r²SCAN run on PbCd3Se2S2 in C2, +4.5% shear strain between [001] and [010] finished: calculated band gap = 1.74 eV
HSE06+D3(BJ) run on AlTe in C2/m finished: volume = 29.5 Å³ per atom
HSE06 run on V3Mo2 in R-3m, -2.25% uniaxial strain along [0001] finished: calculated band gap = 0.00 eV
OFR2 run on ilmenite-type magnesium metagermanate in R-3, no. 148, biaxial ε∥ = -3%, (10-10) plane finished: volume = 9.3 Å³ per atom [experimental value: unstrained MgGeO3 (R-3): volume 9.67 Å³/atom (diffraction)]
mBJ run on wurtzite-derived magnesium germanium nitride finished: calculated band gap = 4.10 eV [experimental value: MgGeN2 (Pna21): band gap 4.28 eV (film, optical transmittance)]
GGA-PBEsol run on cobalt disilicide in Cmce, no. 64 finished: formation energy = -0.56 eV per atom [experimental value: CoSi2 (Fm-3m): formation enthalpy -99 kJ/mol, or -0.342 eV/atom (298 K)]
HISS+SOC run on PbBaSO6 in P312, no. 149 finished: calculated smallest direct gap = 4.250 eV
r2SCAN+rVV10 run on SnNiGe in F-43m, no. 216 finished: energy of mixing from NiSn2 and NiGe2 in the Fm-3m structure = 34.83 meV/atom
r²SCAN run on LuBaO6I in P312, no. 149 finished: lowest optical phonon at the zone centre (negative if imaginary) = 68.24 cm⁻¹, mean electronic relative permittivity = 3.184, long-wavelength refractive index (mean over directions) = 1.784, birefringence (extraordinary less ordinary index) = -0.129
GGA-PBEsol run on SnAgAuBaGe in C2, no. 5 finished: density = 8.785 g/cm³, mean distance to the nearest neighbour = 2.838 Å, mean distance from Ge to its 5 nearest neighbours = 2.665 Å, mean distance from Sn to its 5 nearest neighbours = 2.771 Å
r2SCAN+D3(BJ) run on Sb2Se2Te in R3m, no. 160, uniaxial strain ε = +1.2% along [1-100] finished: lattice constant a = 4.147 Å, lattice constant c = 29.39 Å, density = 6.067 g/cm³, mean distance to the nearest neighbour = 2.901 Å, shortest distance from Te to its first shell of neighbours = 2.961 Å, longest distance from Te to its first shell of neighbours = 2.961 Å [experimental value: unstrained Sb2Se2Te (R3m): a = 4.112, c = 29.495 Å (diffraction)]
r²SCAN run on Pt2Mo-type MoNi2 in Immm finished: volume = 12.0 Å³ per atom